| Formula | Space group | Case | observed | Method | Remark | Result |
|---|---|---|---|---|---|---|
| TlCl$_{2}$Br | Cm | at 4.5 GPa | - | HSE06+D3 | - | unit-cell edge length a 6.369 Å; lattice parameter b 11.08 Å; c 6.052 Å; ρ$_{calc}$ 5.886 g/cc; mean nearest-neighbour (NN) spacing 2.586 Å; distance from thallium to the closest atom in its first coordination shell 2.549 Å |
| Pd$_{3}$Si$_{2}$ | R-3m | +1.2% biaxial strain in the (0001) plane | - | r2SCAN | - | unit-cell edge length a 2.923 Å; c 29.43 Å; ρ$_{calc}$ 8.587 g/cc; mean nearest-neighbour (NN) spacing 2.469 Å; distance from palladium to the closest atom in its first coordination shell 2.440 Å; longest center-to-vertex distance in the Pd coordination polyhedron 2.923 Å |
| CeSnO$_{4}$ | P4/mmm | -1.5% biaxial strain in the (001) plane | - | HSE06 | - | unit-cell edge length a 3.648 Å; c 5.296 Å; ρ$_{calc}$ 7.605 g/cc; mean nearest-neighbour (NN) spacing 2.224 Å; distance from cerium to the closest atom in its first coordination shell 2.301 Å; longest center-to-vertex distance in the Ce coordination polyhedron 2.301 Å |
| LaPdSi | P-6m2 | -2.4% uniaxial strain along [1-100] | - | r2SCAN | - | unit-cell edge length a 4.177 Å; c 4.375 Å; ρ$_{calc}$ 6.744 g/cc; mean nearest-neighbour (NN) spacing 2.681 Å; distance from lanthanum to the closest atom in its first coordination shell 3.216 Å; longest center-to-vertex distance in the La coordination polyhedron 3.301 Å |
| ZrNi$_{2}$Si$_{2}$ | I4/mmm | +1.5% uniaxial strain along [001] | unstrained ZrNi2Si2 (I4/mmm): a = 3.75, c = 9.68 Å (diffraction) | r2SCAN | - | unit-cell edge length a 3.730 Å; c 9.786 Å; ρ$_{calc}$ 6.459 g/cc; mean nearest-neighbour (NN) spacing 2.385 Å; distance from zirconium to the closest atom in its first coordination shell 2.886 Å; longest center-to-vertex distance in the Zr coordination polyhedron 3.076 Å |
| sodium potassium niobate | Pm | - | K0.5Na0.5NbO3 (alloy, monoclinic perovskite): density = 4.54 g/cm³ (ceramic, X-ray density, X-ray diffraction) | r2SCAN | - | unit-cell edge length a 4.051 Å; lattice parameter b 3.941 Å; c 7.974 Å; ρ$_{calc}$ 4.486 g/cc; mean nearest-neighbour (NN) spacing 2.038 Å; angle between the a and c axes of the conventional cell 90.41 ° |
| PbO | P63mc | - | PbO (phase not stated): density = 9.53 g/cm³ | r²SCAN+rVV10 | - | unit-cell edge length a 3.982 Å; c 12.19 Å; ρ$_{calc}$ 8.857 g/cc; mean nearest-neighbour (NN) spacing 2.244 Å |
| phosphorus(V) fluoride | P6$_{3}$/mmc | at 1.5 GPa | PF5 (hexagonal, P63/mmc) at ambient pressure: a = 5.563, c = 6.176 Å (frozen solid) | HSE06+D3 | doubtful: two programs disagree under rVV10 | unit-cell edge length a 5.370 Å; c 5.921 Å; relative volume variation -10.13 % |
| RbLiI2 | Cmcm | - | - | r2SCAN | - | unit-cell edge length a 4.733 Å; lattice parameter b 16.23 Å; c 8.364 Å; ρ$_{calc}$ 3.579 g/cc; mean nearest-neighbour (NN) spacing 3.003 Å; Rb–neighbour distance averaged over the 6 closest atoms 3.725 Å |
| Fr$_{6}$H$_{2}$BrCl$_{3}$ | Cm | -1.5% biaxial strain in the (100) plane | - | r2SCAN | - | unit-cell edge length a 26.29 Å; lattice parameter b 4.868 Å; c 8.436 Å; ρ$_{calc}$ 4.958 g/cc; mean nearest-neighbour (NN) spacing 3.439 Å; distance from chlorine to the closest atom in its first coordination shell 3.536 Å |
| Ba$_{6}$HfO$_{8}$ | Fm-3m | at 4 GPa | - | r2SCAN | - | unit-cell edge length a 10.60 Å; ρ$_{calc}$ 6.301 g/cc; mean nearest-neighbour (NN) spacing 2.407 Å; distance from barium to the closest atom in its first coordination shell 2.650 Å; longest center-to-vertex distance in the Ba coordination polyhedron 2.701 Å; relative volume variation -4.377 % |
| Li$_{2}$Ta$_{2}$SeS$_{3}$ | P3m1 | +1.5% uniaxial strain along [1-100] | - | r2SCAN | - | unit-cell edge length a 3.419 Å; c 13.06 Å; ρ$_{calc}$ 6.980 g/cc; mean nearest-neighbour (NN) spacing 2.522 Å; distance from selenium to the closest atom in its first coordination shell 2.593 Å; longest center-to-vertex distance in the Se coordination polyhedron 2.670 Å |
| Fr$_{2}$BaSrF$_{6}$ | Fm-3m | - | - | HSE06 | - | unit-cell edge length a 9.900 Å; ρ$_{calc}$ 5.374 g/cc; mean nearest-neighbour (NN) spacing 2.635 Å; distance from francium to the closest atom in its first coordination shell 3.501 Å; longest center-to-vertex distance in the Fr coordination polyhedron 3.501 Å |
| ordered MgS$_{0.5}$Te$_{0.5}$ | I-42d | at 2 GPa | - | r2SCAN | - | unit-cell edge length a 5.989 Å; c 11.84 Å; ρ$_{calc}$ 3.258 g/cc; mean nearest-neighbour (NN) spacing 2.516 Å; distance from tellurium to the closest atom in its first coordination shell 2.745 Å; longest center-to-vertex distance in the Te coordination polyhedron 2.745 Å |
| GeSi3C3Sn | Pm | - | - | r2SCAN | - | unit-cell edge length a 5.663 Å; lattice parameter b 3.351 Å; c 5.884 Å; ρ$_{calc}$ 4.635 g/cc; mean nearest-neighbour (NN) spacing 1.978 Å; angle between the a and c axes of the conventional cell 90.03 ° |
| Ce$_{3}$GaO | Pm-3m | - | - | PBEsol | - | unit-cell edge length a 4.733 Å; ρ$_{calc}$ 7.927 g/cc; mean nearest-neighbour (NN) spacing 2.562 Å; O–neighbour distance averaged over the 6 closest atoms 2.366 Å |
| LaYInGa | P4mm | - | - | r2SCAN | - | unit-cell edge length a 3.741 Å; c 7.622 Å; ρ$_{calc}$ 6.418 g/cc; mean nearest-neighbour (NN) spacing 3.184 Å |
| TiRhAs | F-43m | - | - | r2SCAN | - | unit-cell edge length a 5.860 Å; ρ$_{calc}$ 7.449 g/cc; mean nearest-neighbour (NN) spacing 2.538 Å |
| 4H-carborundum | - | -3.6% biaxial strain in the (0001) plane | unstrained SiC (4H, P63mc): a = 3.08 Å (may contain about 1 at% Al, X-ray diffraction); unstrained SiC (mixed 4H and 6H, P63mc): density = 3.21 g/cm³ (ceramic, sintered with 1.5 wt% C added, about 0.6 wt% O in powder) | r2SCAN | - | unit-cell edge length a 2.966 Å; c 10.14 Å; ρ$_{calc}$ 3.447 g/cc; mean nearest-neighbour (NN) spacing 1.834 Å; distance from carbon to the closest atom in its first coordination shell 1.833 Å; longest center-to-vertex distance in the C coordination polyhedron 1.882 Å |
| MgSc2Ta | Cmmm | - | - | r2SCAN | - | unit-cell edge length a 4.071 Å; lattice parameter b 4.451 Å; c 9.657 Å; ρ$_{calc}$ 5.601 g/cc; mean nearest-neighbour (NN) spacing 3.004 Å |
| Heusler Co$_{2}$MnSb | Fm-3m | at 6 GPa | - | r2SCAN | - | unit-cell edge length a 5.912 Å; ρ$_{calc}$ 9.467 g/cc; mean nearest-neighbour (NN) spacing 2.560 Å; distance from cobalt to the closest atom in its first coordination shell 2.560 Å; longest center-to-vertex distance in the Co coordination polyhedron 2.560 Å; relative volume variation -3.042 % |
| ZrAgZn$_{2}$ | Fm-3m | - | - | r2SCAN | - | unit-cell edge length a 6.426 Å; ρ$_{calc}$ 8.255 g/cc; mean nearest-neighbour (NN) spacing 2.783 Å |
| BeCdGe$_{2}$P$_{4}$ | I-4 | - | - | r2SCAN | - | unit-cell edge length a 5.443 Å; c 10.74 Å; ρ$_{calc}$ 4.077 g/cc; mean nearest-neighbour (NN) spacing 2.284 Å |
| RhCuTe4 | P2/m | at 2 GPa | - | r2SCAN | - | unit-cell edge length a 5.268 Å; lattice parameter b 3.957 Å; c 7.030 Å; ρ$_{calc}$ 7.670 g/cc; mean nearest-neighbour (NN) spacing 2.612 Å; distance from tellurium to the closest atom in its first coordination shell 2.576 Å |